Crystal; Space group; System; Theory; V/N [Å³/atom]; measured
In3NAs2; No. 119; -; LDA; 22.4; -
rocksalt TaC; -; -; LAK; 11.3; volume = 11.04 Å³/atom (diffraction)
HfZrCN; No. 123; -; r²SCAN; 12.3; -
K8VO6; Cmc21; -; PBE+U; 21.5; -
MoV3O8; No. 12; -; PBEsol; 10.0; -
P2Se5; No. 43; biaxially strained by -1.2% in the (100) plane; PET-OMAD-S (machine-learned potential); 27.4; unstrained P2Se5 (P21/c): volume = 26.97 Å³/atom (295 K, diffraction)
Ga2Al2P3As; No. 38; +2.4% [010] uniaxial strain; CHGNet 0.3.0 (machine-learned potential); 21.5; -
Pt5InPb; No. 123; -; PBE; 18.6; -
CuGaW2O8; No. 3; biaxially strained by -1.5% in the (100) plane; PBEsol; 10.5; -
HgZnSSe; No. 160; biaxially strained by +3% in the (0001) plane; LAK; 26.4; -
In2GaAlO4; No. 187; -; PBE; 12.7; -
Cr3Ge; Pm-3m; -0.75% biaxial strain in the (111) plane; MACE-MPA-0 (machine-learned potential); 12.2; -
ScPb2PS6; No. 225; under 8 GPa pressure; vdW-DF2; 21.4; -
HfW2Ti5C8; No. 12; -; PBE; 10.5; -
WSSe; No. 187; biaxially strained by +1.6% in the (0001) plane; r2SCAN+D3(BJ); 19.7; -
TlAlF4; No. 123; +1.5% [001] uniaxial strain; PET-OMAD-S (machine-learned potential); 14.2; unstrained TlAlF4 (P4/mmm): volume = 13.87 Å³/atom (diffraction)
zinc-blende GaN; F-43m; -; TPSS; 11.6; GaN (P63mc): volume = 11.52 Å³/atom (diffraction)
ZnCdB4H16; No. 35; -; r2SCAN+D3(BJ); 8.4; -
modified-fluorite RuO2; -; -; revPBE; 9.8; RuO2 (P42/mnm): volume = 10.45 Å³/atom (diffraction)
SiC; No. 160; -; PBEsol; 10.5; SiC (P3m1): volume = 10.34 Å³/atom (diffraction)
Cd2SSe; No. 9; -; Stillinger-Weber (force field); 26.2; -
fluorite TiO2; Fm-3m; at 6 GPa; Buckingham (force field); 9.1; TiO2 (P42/mnm) at ambient pressure: volume = 10.40 Å³/atom (diffraction)
AlB3P4; Amm2; -; rVV10; 18.6; -
h-ScN; P63/mmc; -; LDA; 12.8; ScN (Fm-3m): volume = 11.39 Å³/atom (diffraction)
NaNbO3; R3m; -; PBEsol; 12.3; NaNbO3 (Pbcm): volume = 11.92 Å³/atom (diffraction)
MgCd2S3; P63mc; at 3 GPa; LDA; 22.8; -
W3Mo4; Fmmm; -; PBE; 16.0; -
α-quartz-type AlPO4; -; under 15 GPa pressure; PET-OMat-S (machine-learned potential); 10.4; AlPO4 (P3121) at ambient pressure: volume = 12.86 Å³/atom (diffraction)
TaWSe4; P-6m2; +0.5% biaxial strain in the (0001) plane; rev-vdW-DF2; 21.5; -
In4N3As; Pmm2; at 10 GPa; TPSS; 17.1; -
In3GaSe4; P3m1; +1% biaxial strain in the (0001) plane; PBE+D3(BJ); 28.6; -
AgTaO3; No. 167; -; RPBE; 12.8; AgTaO3 (R3c): volume = 12.10 Å³/atom (diffraction)